Computed values

With HSE06, we obtain for fluorite-type F2Mg [Fm-3m] (remark: without LO-TO splitting) a top optical phonon of 401 cm-1. Experiment gives F2Mg (P42/mnm) a highest zone-centre phonon of 515 cm⁻¹ (polarized Raman scattering at room temperature). Calculations on YAlC [Cmcm] with phonons alone in r²SCAN, at 300 K yield a mean free path of electrons at 300 K in r2SCAN of 20.1 nm. With r²SCAN+rVV10, we obtain for cubic AuTl [Fm-3m] an energy of formation of 0.0 eV/atom. Calculations on tetragonal MgZn12 [I4/mmm] with PBEsol yield a mean linear thermal expansion at 300 K in the full quasi-harmonic approximation by PBEsol of 33.7 10⁻⁶/K, a share of the other modes' expansion at 300 K that stiffening modes cancel, by PBEsol of 0.0 % and a product of the bulk modulus at 0 K and the squared mean linear expansion at 300 K by PBEsol of 58.3 J/(m³ K²). With r²SCAN+rVV10, we obtain for monoclinic I2NbSe2 [C2/m] a calculated least direct gap of 1.43 eV. Calculations on Na3AlF6 [Fm-3m] with HSE06 yield a calculated band gap of 8.4 eV. With PBEsol, we obtain for CrB-type CaSi [Cmcm] (compare: elements) a volume in PBEsol of 23.01 Å³ per atom and a formation energy in PBEsol of -0.588 eV per atom. Experiment gives CaSi (Cmcm) a volume of 24.22 Å³/atom (diffraction) and a formation enthalpy of -99.21 kJ/mol (powder, 298 K, Knudsen effusion mass spectrometry and microbalance). With r2SCAN, we obtain for tetragonal F2Zn [I41/amd] a density of 4.48 g/cm³, an energy above competing phases of 42 meV/atom and a cohesive energy of 3.63 eV/atom. In experiments on F2Zn (P42/mnm), the density is 5 g/cm³ (298 K) and the cohesive energy is 244.8 kcal/mol (298 K, atomization enthalpy). With r²SCAN with independent particles and rev-vdW-DF2's gap, we obtain for rhombohedral In2MgSe4 [R-3m] an electronic permittivity by independent particles of 7.99 and a spread of the onset of absorption between polarisations of 0.45 eV. Calculations on monoclinic NbO6Re [C2] with r²SCAN+rVV10 yield an energy of formation of -2.1 eV/atom. With r²SCAN+rVV10, we obtain for trigonal Ca2Sb2Sr [P-3m1] a density of 3.80 g/cm³, an energy above competing phases of -13 meV/atom and a cohesive energy of 3.64 eV/atom. With r2SCAN, we obtain for hexagonal AuCaP [P63/mmc] an energy of formation of -1.0 eV/atom. Calculations on monoclinic AgI4LaO12 [Cc] with HSE06 yield a calculated band gap of 4.0 eV. Calculations on monoclinic BrHg2Sb3 [C2/c] (start: r²SCAN) with G0W0 from r²SCAN yield a least direct gap by G0W0 from r2SCAN of 1.51 eV and an excess of the least direct gap over the band gap by G0W0 from r2SCAN of 0.22 eV. With r²SCAN+rVV10, we obtain for Ca2SnPBr5 [P3m1] a volume of 31 Å³/atom. With r2SCAN, we obtain for tetragonal Bi2SnTe2 [I4/mmm] a net moment of 0.0 μB/atom.